PBE+U run on Er1 Fe2 O6 Tb1 (space group P1) finished: formation energy = -2.89 eV per atom
DFT (r2SCAN) run on Al2 C2 Ti3 V1 (space group P3m1), under biaxial strain of +2% in the (0001) plane finished: energy relative to the unstrained cell = 10.26 meV/atom, mean in-plane stress, positive in tension = 6.125 GPa
GFN1-xTB (tight binding) run on anatase titanium(IV) oxide finished: volume = 10.2 Å³ per atom [measured: volume = 12.01 Å³/atom (diffraction)]
DFT (PBE) run on Ag3 Co3 Sn2 (space group Pmm2) (remark: doubtful: the k-mesh, or the interpolation on it, may be too coarse) finished: largest spin moment on one atom = 1.589 μB
DFT (PBE) run on Fe1 Pt1 (space group Pm-3m), in the CoFe lattice finished: density of states within about 0.2 eV of the Fermi level = 1.318 states/eV per atom, mean Fermi velocity = 3.661 10⁵ m/s, spin polarisation near the Fermi level = -43.87 %, elastic constant C11 = 308.8 GPa, elastic constant C12 = 479.1 GPa, elastic constant C44 = 204.9 GPa
PET-MAD-S 1.6 (machine-learned potential) run on As1 Cu3 S3 (space group R3c) finished: bulk modulus = 46 GPa
r2SCAN+rVV10 run on matlockite (PbFCl) finished: mean electron effective mass = 0.42 electron masses
SevenNet-l3i5 (machine-learned potential) run on nickeline (nickel monoarsenide) (space group P6₃/mmc) finished: volume = 14.5 Å³ per atom [measured: volume = 14.07 Å³/atom (diffraction)]
SevenNet-0 (machine-learned potential) run on In1 Mn1 Ni2 (space group P4₂/mmc) finished: shear modulus (Hill average) = 26.30 GPa, Young's modulus (Hill average) = 73.92 GPa, highest zone-centre vibration of the computed cell = 236.3 cm⁻¹, energy relative to the Fm-3m order = 60.50 meV/atom, Poisson's ratio (Hill average) = 0.405, longitudinal speed of sound in a polycrystal = 4.412 km/s
DFT (PBEsol) run on wurtzite gallium monophosphide, under 2 GPa pressure finished: calculated band gap = 1.35 eV [measured: GaP (P63mc): band gap = 2.19 eV (nanostructure, film, 10 K, photoluminescence excitation)]
DFT (r2SCAN) run on SnHfO4 (space group P-421m), +3% uniaxial strain along [110] finished: mean electron effective mass = 0.41 electron masses
PET-OMAD-S (machine-learned potential) run on S8 Ti5 Tl1 (space group C2/m), under biaxial strain of +2.4% in the (001) plane finished: volume = 18.3 Å³ per atom
MS2 run on lithium metagallate (space group P4/mmm) (remark: doubtful: it includes the strain energy of another functional's geometry) finished: energy relative to the Pna21 structure = 136.3 meV/atom
DFT (PBEsol) run on Bi1 Sb1 Se3 (space group R3m) finished: volume = 25.6 Å³ per atom
DFT (r2SCAN) run on Al1 Cu1 (space group R-3m) finished: density of states within about 0.2 eV of the Fermi level = 0.294 states/eV per atom, mean Fermi velocity = 9.587 10⁵ m/s, energy relative to the C2/m structure = 119.6 meV/atom
PET-MAD-S 1.6 (machine-learned potential) run on Al1 B1 C2 Na2 (space group P-6m2) (remark: without LO-TO splitting) finished: highest zone-center phonon frequency = 989 cm⁻¹